Calculated properties

According to PBEsol+DMFT, a Ga dopant on a Ru site in Ba₂LaRuO₆ (R3̄, no. 148) (1 in 4) (remark: not the ground state) has a largest paramagnetic-state d-shell local moment at long times of 2.234 Bohr magnetons and a max. instantaneous d moment of 2.581 Bohr magnetons.

At the r2SCAN level, a (100) slab of PbTe₃ (P4/nmm, no. 129) (6.7 Å film) shows a surface formation energy of 0.3 J/m2.

At the PBEsol level, a (100) slab of Ti₂Co (I4/mmm, no. 139) (11.8 Å film) shows a computed energy band gap of 0.0 eV. Experiment gives bulk Ti2Co (Fd-3m) a band gap of 0 eV (a metal, no gap).

At the evGW@r²SCAN level, a Te dopant on a Se site (site 7 of 7) in Sn₃PtSSe₇ (P1, no. 1) (1 in 14) (remark: doubtful) shows a computed largest energy gap near the Fermi level of 0.683 eV and a computed HOMO-LUMO energy gap ΔEHL of 0.683 eV.

According to r2SCAN, ZrMoO4 (I41/amd) has a V/N of 10 Å³ per atom.

At the r2SCAN level, a Ti dopant on a vanadium site (site 2 of 3) in V₂Se₃ (Cm, no. 8) (1 in 12) (remark: doubtful: the cells may be in different spin or electronic states, so their differences needn't come from the stated change) shows an energy of substitution of -6.0 eV.

According to r2SCAN, a (100) film of Mn₂Hg₅ (about 10 Å thick, with Au for the outermost Hg) has a mean density of states in a window of roughly ±0.2 eV centred on EF of 0.462 states/eV per atom, a spin polarization around the Fermi energy of -11.58 % and a maximum local spin moment of 4.130 Bohr magnetons.

At the HSE06 level, a (010) slab of Ba₄SbBr₅ (C2/m, no. 12) (4.9 Å film) shows a computed Eg (direct) of 1.791 eV.

According to PET-OMat-S (machine-learned potential), ZrPtSi (Pnma, no. 62) has a V/N of 17 Å³ per atom. In the lab, it shows a volume of 16.17 Å³/atom (295 K, diffraction).

At the r2SCAN level, FrMnCl3 (P63/mmc) shows a maximum local spin moment of 4.515 Bohr magnetons.

According to WC, a (010) film of Mg₂BN₂Br (about 10 Å thick) has a computed Eg (direct) of 2.425 eV.

At the HSE06 level, Er2O2Se (P-3m1) (remark: doubtful: the run may have ended in a false, metastable or unconverged electronic or spin state) shows a mean density of states in a window of roughly ±0.2 eV centred on EF of 1.366 states/eV per atom, a spin polarization around the Fermi energy of -99.96 % and a maximum local spin moment of 2.901 Bohr magnetons.

According to r2SCAN, a (110) slab of Fe₃Co₃Ni (I4mm, no. 107) (3.5 Å film) has a surface formation energy of 2.5 J/m2.

According to r²SCAN+SOC, a Si dopant on a Ge site (9-fold site) in Pd₃Ni₄Ge₄ (Imm2, no. 44) (1 in 12) (remark: doubtful: it includes the strain energy of another functional's geometry) has an energy of substitution of -0.6 eV.

According to v2-sregTM, a Cd dopant on an Au site in LaAuCu₄ (F4̄3m, no. 216) (1 in 4) has a mean density of states in a window of roughly ±0.4 eV centred on EF of 0.444 states/eV per atom.

According to r²SCAN+D4, an In dopant on a Zn site in cubic zinc dioxide (1 in 16) has an energy of substitution of -0.1 eV.

According to r²SCAN+rVV10, a neutral Cu interstitial defect in MgCr₂Te₄ (Fd3̄m, no. 227) (28-atom cell) has a total magnetic moment per cell of 25 Bohr magnetons and a maximum local spin moment of 3.412 Bohr magnetons.

At the PBEsol level, ordered Mg₀.₅Zn₀.₅Pd (P4/mmm, no. 123) shows a stiffness matrix element C33 of 157.3 GPa, a stiffness matrix element C44 of 80.17 GPa, a Hill-averaged Poisson ratio of 0.315, an aggregate compressional wave velocity VP of 4.906 km/s, a transverse acoustic velocity vT in polycrystalline form of 2.551 km/s and a θD from elastic constants of 349.0 K.

According to DD-r²SCANH, KPO2F2 (Pnma) has a computed largest energy gap near the Fermi level of 10.80 eV and a computed HOMO-LUMO energy gap ΔEHL of 10.80 eV.

At the PBEsol level, a (110) slab of CaAuInGa (Cmc2₁, no. 36) (8.3 Å film) (remark: doubtful) shows a mean density of states in a window of roughly ±0.2 eV centred on EF of 0.443 states/eV per atom.

According to SevenNet-l3i5 (machine-learned potential), a neutral vacant Se site in Li₂TlAlSe₄ (I4̄, no. 82) (32-atom cell, from the pure elements) has a formation energy E_f of 1.6 eV.

According to LDA, Sn₃O₄ (tritin tetraoxide) (P2₁/c, no. 14) has a computed Eg (direct) of 2.180 eV.

At the HSE06 level, a (100) slab of Ta₄AlSi (I422, no. 97) (12.4 Å film) shows a mean density of states in a window of roughly ±0.2 eV centred on EF of 0.510 states/eV per atom.

According to MACE-MPA-0 (machine-learned potential), a (101̄0) slab of KSrBi (P6₃/mmc, no. 194) (15.3 Å film) has a surface formation energy of 0.6 J/m2.